Simulation summary

With PET-OMat-S (machine-learned potential), we obtain for the calcium palladium phosphide CaPd₂P₂ [No. 139] (+3% biaxial strain parallel to (001)) (remark: without LO-TO splitting) a highest phonon wavenumber at q = 0 (without LO–TO splitting) of 416 1/cm.

Calculations on the magnesium osmium hydride Mg₂OsH₆ [No. 225] with optB88-vdW (remark: without LO-TO splitting) yield a highest phonon wavenumber at q = 0 (without LO–TO splitting) of 2090 1/cm.

Calculations on cotunnite (lead(II) chloride) (+0.8% [100] uniaxial strain) with PBEsol (remark: without LO-TO splitting) yield a highest phonon wavenumber at q = 0 (without LO–TO splitting) of 220 1/cm.

With PBEsol, we obtain for molybdenum ditelluride (MoTe₂) [No. 58] (remark: without LO-TO splitting) a highest phonon wavenumber at q = 0 (without LO–TO splitting) of 234 1/cm. Experiment gives MoTe2 (P63/mmc) a highest zone-centre phonon of 290 cm⁻¹ (micro-Raman).

Calculations on Ru2B3 [P63/mmc] (-1% biaxial strain in the (0001) plane) with PBEsol (remark: without LO-TO splitting) yield a highest phonon wavenumber at q = 0 (without LO–TO splitting) of 736 1/cm.

Calculations on SnWS₃Se [No. 156] with PBE+D3(BJ) (remark: without LO-TO splitting) yield a highest phonon wavenumber at q = 0 (without LO–TO splitting) of 388 1/cm.

Calculations on CaGeCS [No. 25] with PET-MAD-S 1.6 (machine-learned potential) (remark: without LO-TO splitting) yield a highest phonon wavenumber at q = 0 (without LO–TO splitting) of 627 1/cm.

With PBEsol, we obtain for KLiTe [P4/nmm] (+3% biaxial strain in the (001) plane) (remark: without LO-TO splitting) a highest phonon wavenumber at q = 0 (without LO–TO splitting) of 321 1/cm.

Calculations on the niobium tungsten sulfide NbWS₄ [No. 187] with vdW-DF2 (remark: without LO-TO splitting) yield a highest phonon wavenumber at q = 0 (without LO–TO splitting) of 382 1/cm.

With MACE-MPA-0 (machine-learned potential), we obtain for ordered Sb₀.₅P₁.₅Ga₀.₅Al₀.₅ [No. 44] (remark: without LO-TO splitting) a highest phonon wavenumber at q = 0 (without LO–TO splitting) of 402 1/cm.

With PBE, we obtain for the lead zirconium tin oxide Pb₂ZrSnO₆ [No. 8] (remark: without LO-TO splitting) a highest phonon wavenumber at q = 0 (without LO–TO splitting) of 677 1/cm.

With PET-OMat-S (machine-learned potential), we obtain for the tin hafnium nitride SnHf₅N₈ [No. 216] (remark: without LO-TO splitting) a highest phonon wavenumber at q = 0 (without LO–TO splitting) of 771 1/cm.

Calculations on the indium carbide InC [No. 225] with MACE-MPA-0 (machine-learned potential) (remark: without LO-TO splitting) yield a highest phonon wavenumber at q = 0 (without LO–TO splitting) of 235 1/cm.

Calculations on Ga₂InN₂Sb [No. 156] with PET-OMAD-S (machine-learned potential) (remark: without LO-TO splitting) yield a highest phonon wavenumber at q = 0 (without LO–TO splitting) of 604 1/cm.

Calculations on a sheet of niobium ditelluride (NbTe₂) with LDA (remark: without LO-TO splitting) yield a highest phonon wavenumber at q = 0 (without LO–TO splitting) of 286 1/cm.

With PBE+D3(BJ), we obtain for CdCl2-type NiCl2 [R-3m] (-3% biaxial strain in the (0001) plane, other dimensions held) (remark: without LO-TO splitting) a highest phonon wavenumber at q = 0 (without LO–TO splitting) of 272 1/cm.

With LDA, we obtain for NaO₄I [No. 88] (-2.4% [110] uniaxial strain) (remark: without LO-TO splitting) a highest phonon wavenumber at q = 0 (without LO–TO splitting) of 829 1/cm. As measured, unstrained NaO4I (I41/a) has a highest zone-centre phonon of 847.3 cm⁻¹ (powder, 293 K, Raman).

With PBE, we obtain for trigonal selenium (remark: without LO-TO splitting) a highest phonon wavenumber at q = 0 (without LO–TO splitting) of 230 1/cm. Measurements on it find a highest zone-centre phonon of 237 cm⁻¹ (trigonal selenium, single crystal, A1, Raman).

With PBEsol, we obtain for HfLaNO₂ [No. 51] (remark: without LO-TO splitting) a highest phonon wavenumber at q = 0 (without LO–TO splitting) of 898 1/cm.

With LDA, we obtain for In₂Al₂P₃Bi [No. 6] (remark: without LO-TO splitting) a highest phonon wavenumber at q = 0 (without LO–TO splitting) of 375 1/cm.

Calculations on GaBNAs [No. 187] with PBE+D4 (remark: without LO-TO splitting) yield a highest phonon wavenumber at q = 0 (without LO–TO splitting) of 916 1/cm.

With PET-OMAD-S (machine-learned potential), we obtain for the Al-Ir compound Al₃Ir [No. 194] (remark: without LO-TO splitting) a highest phonon wavenumber at q = 0 (without LO–TO splitting) of 416 1/cm.

With PET-MAD-S 1.6 (machine-learned potential), we obtain for the cesium tin sulfide Cs₄SnS₄ [No. 215] (remark: without LO-TO splitting) a highest phonon wavenumber at q = 0 (without LO–TO splitting) of 318 1/cm.

Calculations on 1T-platinum(IV) sulfide (-1.2% biaxial strain parallel to (0001)) with rev-vdW-DF2 (remark: without LO-TO splitting) yield a highest phonon wavenumber at q = 0 (without LO–TO splitting) of 331 1/cm. When PtS2 (P-3m1) is measured, the highest zone-centre phonon is 343 cm⁻¹ (film, Raman).

Calculations on AlB2-type TiB2 [P6/mmm] (-2% biaxial strain in the (11-20) plane) with PBEsol (remark: without LO-TO splitting) yield a highest phonon wavenumber at q = 0 (without LO–TO splitting) of 953 1/cm.

With PET-OMat-S (machine-learned potential), we obtain for the scandium gallium antimonide ScGaSb₂ [No. 20] (remark: without LO-TO splitting) a highest phonon wavenumber at q = 0 (without LO–TO splitting) of 228 1/cm.

With Tersoff (force field), we obtain for 4H-SiC [P63mc] (-2.4% uniaxial strain along [0001]) (remark: without LO-TO splitting) a highest phonon wavenumber at q = 0 (without LO–TO splitting) of 1018 1/cm. Measurements on unstrained SiC (3-layer polytype, F-43m) find a highest zone-centre phonon of 795 cm⁻¹ (Raman).

With rigid-ion Morse (force field), we obtain for Mg2Sn2SiO8 [C2/m] (remark: without LO-TO splitting) a highest phonon wavenumber at q = 0 (without LO–TO splitting) of 838 1/cm.

Calculations on alpha-sodium hydroxide with LDA (remark: without LO-TO splitting) yield a highest phonon wavenumber at q = 0 (without LO–TO splitting) of 3612 1/cm.

Calculations on HgZnS2 [P3m1] with PET-MAD-S 1.6 (machine-learned potential) (remark: without LO-TO splitting) yield a highest phonon wavenumber at q = 0 (without LO–TO splitting) of 323 1/cm.

With PET-MAD-S 1.6 (machine-learned potential), we obtain for the indium gallium aluminum arsenide InGaAlAs₃ [No. 156] (remark: without LO-TO splitting) a highest phonon wavenumber at q = 0 (without LO–TO splitting) of 364 1/cm.

With PBE, we obtain for wurtzite InSb [P63mc] (+0.8% biaxial strain in the (0001) plane) (remark: without LO-TO splitting) a highest phonon wavenumber at q = 0 (without LO–TO splitting) of 162 1/cm. When unstrained InSb (zinc blende, F-43m) is measured, the highest zone-centre phonon is 180 cm⁻¹ (Raman spectroscopy).